InAlS3 [R-3, rhombohedral] by SevenNet-0 (machine-learned potential) => formation energy from the elements -0.76 eV per atom
Cr3Ga [Pm-3n, cubic], Ge substitutional on Ga (Ge_Ga), 12.5% Ge by DFT-PBEsol => cell parameter a 4.535 Å, mean dopant–neighbour distance over the 12 closest atoms 2.535 Å, volume change per atom 0.102 %
NaInS2 [R-3m, rhombohedral] by PET-OMat-S (machine-learned potential) => mean atomic volume 21.6 Å3/atom; vs observed: volume 20.76 Å³/atom (diffraction)
Li2CaGeO4 [I-42m, tetragonal], (1 0 0) face, 12.8 Å film by MACE-MPA-0 (machine-learned potential) => surface energy 0.99 J/m²
Pd [Fm-3m], (111) surface, 15.9 Å film by DFT-PBE => E_vac − EF 5.22 eV; vs observed: work function 5.44 eV ((111) face)
GaGe2SbTe5 [P3m1, trigonal], In substitutional on Sb (In_Sb), 1 in 4 by rVV10 => cell parameter a 4.268 Å, cell length c 17.03 Å, mean dopant–neighbour distance over the 6 closest atoms 3.099 Å, volume change per atom -0.318 %
ordered Mg0.75Zn0.25O [P-43m, cubic] by DFT-PBE => mean atomic volume 12.2 Å3/atom
GeSi2N4 [P21/m, monoclinic], (1 0 0) face, 13.5 Å film by SCAN (remark: doubtful: it includes the strain energy of another functional's geometry) => surface energy 2.42 J/m²
HfSiO4 [P21/c, monoclinic] by DFT-PBE => shortest interatomic contact 1.754 Å
monoclinic HfO2 [P21/c, monoclinic] by GW (G0W0 from PBE) => computed Eg 5.60 eV; vs observed: band gap 6.0 eV (monoclinic, approximate)
arsenopyrite (FeAsS), (0 0 1) face, 10.7 Å film by DFT-PBE (remark: doubtful) => surface energy 1.06 J/m²
Gd2O3, thin (0001)-oriented layer, about 12 Å thick, with Se for the outermost O by r2SCAN+D3(BJ)-ATM => net spin moment 2.80 μB/atom
NiCuIn [P3m1, trigonal], (11-20) face, 4.2 Å film by DFT (LDA) => E_vac − EF 4.73 eV
PbO [Pmn21, orthorhombic] by rev-vdW-DF2 => cell parameter a 3.528 Å, length of lattice vector b 6.056 Å, cell length c 3.571 Å, mass density 9.715 g/cm3, mean NN distance 2.250 Å, mean interlayer distance 6.056 Å; vs observed: PbO (phase not stated): density 9.53 g/cm³
ordered HfSn0.5Si0.5O4 [I-4m2, tetragonal], neutral Sn-on-Hf antisite defect (Sn_Hf) (4-fold site), 48-atom cell by RPBE => computed largest gap near EF 2.782 eV, computed energy of the lowest unoccupied state relative to the highest occupied state 2.782 eV
ordered Sc2Se0.5TeS1.5, 2D slab by DFT (LDA) (remark: doubtful: it includes the strain energy of another functional's geometry) => E_mix (reference: Sc4SeTe5 and Sc4SeS5 sheets of the same type) 38.79 meV per atom
Al3P2As [Imm2, orthorhombic], (1 0 0) face, 11.8 Å film by DFT-PBE => CBM depth below vacuum 4.40 eV
zinc blende ZnTe, (1 1 0) face, 6.6 Å film by RPBE+D3(BJ) => CBM depth below vacuum 3.40 eV; vs observed: ZnTe (cubic, F-43m): electron affinity 3.53 eV (298 K)
L12 AuCu3 [Pm-3m], neutral Cu vacancy, 32-atom cell by SCAN => N(E) within ~0.4 eV of EF 0.289 states/eV per atom
AgAu, thin (101)-oriented layer, about 10 Å thick ({111} on the underlying cubic axes), with Pt for the outermost Ag by DFT-PBE => E_vac − EF 5.45 eV
ScCdInO4 [R3m, rhombohedral], Pb substitutional on In (Pb_In), 1 in 4 by DFT (LDA) (remark: doubtful) => net spin magnetic moment per cell 0.108 μB, largest local magnetic moment (spin contribution) 0.016 μB
MoSeTe [Cm, monoclinic], 2D slab, 1 layer by PBE+D3(BJ) (remark: doubtful) => CBM depth below vacuum 3.38 eV
HfPtSi [Pnma, orthorhombic], (1 1 0) face, 10.0 Å film by DFT-PBEsol => surface energy 2.42 J/m²
PdNiSi2 [Pmn21, orthorhombic], (1 0 0) face, 8.5 Å film by DFT-PBEsol => E_vac − EF 4.80 eV
ordered Sn0.25Ge0.25Si0.5O2 [C2, monoclinic] by HSE06@PBE => computed Eg 5.15 eV
MgSn5O6 [Pm, monoclinic], 2D slab, 1 layer by DFT (LDA) (remark: doubtful) => IP 5.23 eV
ordered In0.75Ga0.25Se0.75S0.25 [Cm, monoclinic], 2D slab, 1 layer by PBE+D3(BJ) => computed direct gap Eg,dir 1.831 eV
Cd3SeTe2 [Imm2, orthorhombic], (0 1 0) face, 6.7 Å film by LAK (remark: doubtful: it includes the strain energy of another functional's geometry) => surface energy 0.31 J/m²
AuCu3Sn4 [P-3m1, trigonal], (10-10) face, 3.6 Å film by DFT-PBEsol => mean NN distance 2.567 Å, slab thickness between the outermost nuclei 2.104 Å, shortest interatomic contact 2.512 Å
TiVC2 [R-3m, rhombohedral], (10-10) face, 5.2 Å film by PW91 => E_vac − EF 4.12 eV
S [P3221], Sb substituting for S, 1 in 27 by PBE+D3(BJ) => computed largest gap near EF 0.893 eV, computed energy of the lowest unoccupied state relative to the highest occupied state 0.642 eV; vs observed: undoped S (orthorhombic, Fddd): band gap 2.6 eV
Ga4Al2P3As3 [P3m1, trigonal], Ge substitutional on P (Ge_P) (site 3 of 3), 1 in 9 by DFT-PBEsol => substitution energy E_sub 1.56 eV